DFT results

Within RPBE, cadmium tetraphosphide [P2_1/c] is found to have a volume of 21.9 Å^3/atom. As measured, it has a volume of 20.67 Å³/atom (diffraction).
Within BLYP, lanthanum oxysulfate [C2/c] is found to have a volume of 14.6 Å^3/atom.
Within hybrid DFT (HSE06), Mn3Al2Si3O12 [Ia-3d] is found to have a volume of 9.8 Å^3/atom. Experimentally, it has a volume of 9.79 Å³/atom (261 K, diffraction).
iron aluminate spinel was studied in DFT-PBE, where its volume equals 9.9 Å^3/atom. In the lab, FeAl2O4 (Fd-3m) shows a volume of 9.69 Å³/atom (diffraction).
geikielite (magnesium titanate) was studied in DFT (r2SCAN), where its volume equals 10.3 Å^3/atom. Experimentally, it has a volume of 10.25 Å³/atom (diffraction).
Within MS2, lawrencite (ferrous chloride) [R-3m] is found to have a volume of 23.1 Å^3/atom. As measured, it has a volume of 21.91 Å³/atom (diffraction).
Within hybrid DFT (HSE06), T′-phase neodymium cuprate is found to have a volume of 13.6 Å^3/atom. Experiment gives Nd2CuO4 (I4/mmm) a volume of 13.57 Å³/atom (293 K, diffraction).
CaTe2O5 [P2_1/c] was studied in RPBE, where its volume equals 20.1 Å^3/atom. As measured, it has a volume of 16.87 Å³/atom (293 K, diffraction).
MnNb2O6 [Pbcn] was studied in DFT (LDA), where its volume equals 11.0 Å^3/atom. In experiments on it, the volume is 11.73 Å³/atom (diffraction).
Within DFT-PBE, defect chalcopyrite cadmium indium telluride is found to have a volume of 37.2 Å^3/atom. As measured, CdIn2Te4 (I-4) has a volume of 34.10 Å³/atom (diffraction).
quartz-type germania was studied in vdW-DF-cx, where its volume equals 13.4 Å^3/atom. When it is measured, the volume is 13.54 Å³/atom (298 K, diffraction).
2-manganese tetraphosphide was studied in rVV10, where its volume equals 15.1 Å^3/atom. Experimentally, MnP4 (P-1) has a volume of 14.61 Å³/atom (diffraction).
cubic sodium tungstate was studied in r2SCAN+D4, where its volume equals 13.3 Å^3/atom. In experiments on it, the volume is 13.59 Å³/atom (298 K, diffraction).
PrPt intermetallic [Pnma] was studied in revPBE, where its volume equals 25.4 Å^3/atom.
CsCl-type GdRh was studied in AM05, where its volume equals 19.8 Å^3/atom. Experiment gives it a volume of 20.27 Å³/atom (diffraction).
PbTaSe2 (lead tantalum selenide) [P-6m2] was studied in r2SCANh, where its volume equals 24.3 Å^3/atom. When it is measured, the volume is 23.96 Å³/atom (diffraction).